Crystal  Symmetry  System  expt.  Theory  Volume [Å³ per atom]
ScMn2NbO6  R3, no. 146  -  -  PBE+U  12.1
tetragonal hafnium dioxide  -  +1.2% uniaxial strain along [001]  unstrained HfO2 (P21/c): volume = 11.53 Å³/atom (diffraction)  AM05  11.0
Mo (molybdenum)  -  -  volume = 15.58 Å³/atom (diffraction)  GGA-PBEsol  15.3
wurtzite GaP  P63mc  +0.75% biaxial strain in the (0001) plane  unstrained GaP (F-43m): volume = 20.24 Å³/atom (diffraction)  GGA-PBEsol  20.3